PET-OMat-S (machine-learned potential) gives pyrite-type CuS₂ an average volume per atom of 16 Å³/atom. In experiments on CuS2 (Pa-3), the volume is 16.17 Å³/atom (diffraction). MACE-MPA-0 (machine-learned potential) gives monoclinic Mn₂BiSbSe₄I₂ [Cm, #8] an average volume per atom of 28 Å³/atom. PET-OMAD-S (machine-learned potential) gives Li2AgSn [F-43m] an average volume per atom of 17 Å³/atom. When Li2AgSn (F-43m) is measured, the volume is 17.58 Å³/atom (diffraction). DFT-PBE gives orthorhombic GeHfO₄ [Cmmm, #65] an average volume per atom of 11 Å³/atom. Experiment gives GeHfO4 (I41/a) a volume of 10.34 Å³/atom (diffraction). SevenNet-l3i5 (machine-learned potential) predicts that orthorhombic Ti₂Ni₂GePt [Pmn2₁, #31] (remark: doubtful: it relaxed to a cell whose proportions differ from the given one's by over 8%) has an average volume per atom of 14 Å³/atom. PET-OMAD-S (machine-learned potential) predicts that triclinic Zn₄SnGeSi₂N₈ [P1, #1] has an average volume per atom of 11 Å³/atom. DFT-PBE predicts that CsCrP2Te7 [C2] has an average volume per atom of 40 Å³/atom. RPBE gives rhombohedral magnesium zinc tin oxide MgZnSn₂O₆ [R3, #146] an average volume per atom of 12 Å³/atom. DFT-PBEsol predicts that Y6Tl2SiC [Fm-3m] has an average volume per atom of 26 Å³/atom. r2SCAN+rVV10 gives MgZn3O4 [P3m1] an average volume per atom of 12 Å³/atom. DFT-PBE predicts that tetragonal calcium magnesium oxide CaMgO₂ [P4/mmm, #123] has an average volume per atom of 12 Å³/atom. SCAN gives ThScAs2 [P4/mmm] an average volume per atom of 24 Å³/atom.